Computed values

HfO3Zn in R3c, #161 / r2SCAN / mean atomic volume: 11.5 Å3/atom
K2LiNaSe4Zn2 in C222, #21, on the lattice of K2NaLiZn2Te4 / r2SCAN / lowest zone-centre optic mode frequency (negative when imaginary): -31.17 cm^-1 / average high-frequency dielectric constant: 4.456 / polarization-averaged long-wavelength refractive index: 2.111
Ca5O6Sr in C2/m, #12 / MACE-MPA-0+D3(BJ) (machine-learned potential) / arithmetic mean of the Voigt and Reuss shear moduli: 76.64 GPa / Young's modulus (Voigt–Reuss–Hill average): 186.6 GPa / Poisson's ratio (Voigt–Reuss–Hill average): 0.217 / polycrystalline longitudinal elastic wave velocity vl: 7.551 km s⁻¹ / S-wave velocity of the polycrystalline material: 4.540 km s⁻¹ / elastic Debye temperature θD: 616.0 K
AuCaSbSr in F-43m, #216 / r2SCAN / ρ: 6.487 g cm⁻³ / mean distance to the closest neighbouring atom: 3.335 angstrom / a: 7.703 angstrom / mean Sb-site bond distance (CN = 8): 3.335 angstrom
SiTe in Cmc21, -2% biaxial strain in the (010) plane / HSE06+D3(BJ) / mean atomic volume: 25.9 Å3/atom
Mo2SSe2Te in R3m, #160, +2.4% biaxial strain in the (0001) plane / r2SCAN+D3(BJ)-ATM / mean atomic volume: 21.8 Å3/atom
yttrium indium oxide in P63/mmc, #194, on the lattice of LaInO3 / r2SCAN (remark: without LO-TO splitting) / highest optical phonon frequency at Γ: 578 cm^-1; vs experiment: unstrained YInO3 (P63cm): highest zone-centre phonon 611 cm⁻¹ (powder, 295 K, Raman)
Cu3Li5 in P4/mmm, #123, on the lattice of Au5Cu3 / r2SCAN / average DOS within approximately ±0.2 eV of the Fermi level: 0.318 states/eV per atom
MgZr3 in I4/mmm, +0.75% biaxial strain in the (001) plane / PBEsol / mean atomic volume: 21.8 Å3/atom
Al4As3Sb in P21, #4 / PET-OMAD-S+D3(BJ) (machine-learned potential) / formation energy from the elements: -0.18 eV/atom
Al3Fe4 in I4/mmm, #139 / LDA / net magnetization: 1.24 μB/atom
InMgScSi in Pmmm, #47 / AM05 / formation energy from the elements: -0.34 eV/atom